Computed values

CaCd<sub>2</sub>As<sub>2</sub> [P-3m1, #164]
functional: DFT (PBE)
unit cell dimension a: 4.452 Å
unit cell dimension c: 7.228 Å
mass density: 5.552 g/cm³
nearest-neighbor distance averaged over all atoms: 2.807 Å
minimum nearest-neighbour distance: 2.739 Å
experiment: a = 4.391, c = 7.184 Å (CaAl2Si2 type, X-ray diffraction), density = 5.74 g/cm³ (CaAl2Si2 type, X-ray density, X-ray diffraction)

Sr2ZrRuO6 [P4/mmm]
functional: DFT (PBEsol)
unit cell dimension a: 5.681 Å
unit cell dimension c: 4.005 Å
mass density: 5.955 g/cm³
nearest-neighbor distance averaged over all atoms: 2.150 Å
average distance from Sr to its 12 nearest neighbors: 2.838 Å

rutile ZnF2 [P42/mnm]
functional: r2SCAN meta-GGA
unit cell dimension a: 4.707 Å
unit cell dimension c: 3.137 Å
experiment: a = 4.703, c = 3.134 Å (296 K)

In3P2As [P3m1], Cd substituting for In (next to 3 As and 1 P), 1 in 12
functional: DFT (PBE)
unit cell dimension a: 4.239 Å
average distance from the dopant site to its 4 nearest neighbors: 2.613 Å
atomic volume change ΔΩ/Ω<sub>0</sub>: -0.322 %

Al<sub>2</sub>PBr, two-dimensional structure
functional: DFT (PBEsol)
unit cell dimension a: 3.504 Å
b-axis lattice constant: 4.954 Å
nearest-neighbor distance averaged over all atoms: 2.465 Å
thickness d from the bottommost to the topmost atom: 8.745 Å
average distance from Al to its 4 nearest neighbors: 2.487 Å

In<sub>3</sub>GaAs<sub>4</sub> [R3m, #160], Hg-on-Ga substitution, on 1 of 4 sublattice sites
functional: DFT (PBE)
unit cell dimension a: 4.319 Å
unit cell dimension c: 42.35 Å
average distance from the dopant site to its 4 nearest neighbors: 2.678 Å
atomic volume change ΔΩ/Ω<sub>0</sub>: 1.116 %

HfO<sub>2</sub> [P4<sub>2</sub>/nmc, #137], Lu-on-Hf substitution, on 1 of 8 sublattice sites
functional: DFT (PBE)
unit cell dimension a: 3.625 Å

ReSSe [R3m]
functional: PBE+D3(BJ)
unit cell dimension a: 3.133 Å
unit cell dimension c: 18.92 Å
mass density: 9.204 g/cm³
nearest-neighbor distance averaged over all atoms: 2.437 Å
mean interlayer spacing ⟨d⟩: 6.307 Å

Na<sub>2</sub>AgIn<sub>3</sub>S<sub>6</sub> [C2/m, #12], As-on-S substitution (site 2 of 2), on 1 of 18 sublattice sites
functional: DFT (PBEsol)
unit cell dimension a: 6.573 Å
b-axis lattice constant: 11.38 Å
unit cell dimension c: 6.860 Å
average distance from the dopant site to its 6 nearest neighbors: 2.771 Å
atomic volume change ΔΩ/Ω<sub>0</sub>: 0.851 %

HfNi<sub>2</sub>Si<sub>2</sub> [I4/mmm, #139]
functional: DFT (PBEsol)
unit cell dimension a: 3.712 Å
unit cell dimension c: 9.607 Å

Al2Se3 [Cc]
functional: DFT (PBEsol)
unit cell dimension a: 11.66 Å
b-axis lattice constant: 6.700 Å
unit cell dimension c: 7.327 Å

Sc5AlN6 [C2/m], Mn substituting for Sc (site 1 of 3), 1 in 15
functional: DFT-LDA
unit cell dimension a: 10.20 Å
b-axis lattice constant: 3.076 Å
unit cell dimension c: 8.712 Å
average distance from the dopant site to its 6 nearest neighbors: 2.097 Å
atomic volume change ΔΩ/Ω<sub>0</sub>: -1.937 %

BaI2 [P-62m], Te substituting for I (11-fold site), 16.7% Te
functional: DFT (PBEsol)
unit cell dimension a: 9.199 Å
unit cell dimension c: 4.941 Å
average distance from the dopant site to its 11 nearest neighbors: 3.911 Å
atomic volume change ΔΩ/Ω<sub>0</sub>: -0.583 %

t-ZrO<sub>2</sub>
functional: DFT (PBEsol)
unit cell dimension a: 3.584 Å
unit cell dimension c: 5.177 Å
mass density: 6.152 g/cm³
nearest-neighbor distance averaged over all atoms: 2.074 Å
minimum nearest-neighbour distance: 2.074 Å
experiment: a = 5.11 Å (tetragonal, face-centred fluorite-type cell), density = 6.1 g/cm³ (tetragonal)

L12 LaSn3 [Pm-3m], Sb substituting for Sn, 1 in 24
functional: DFT (PBEsol)
unit cell dimension a: 4.737 Å
average distance from the dopant site to its 12 nearest neighbors: 3.356 Å
atomic volume change ΔΩ/Ω<sub>0</sub>: 0.017 %

PdAu [R-3m, #166], biaxially strained by +1% in the (0001) plane ({111} in cubic notation)
functional: DFT (PBEsol)
unit cell dimension a: 2.846 Å
unit cell dimension c: 13.58 Å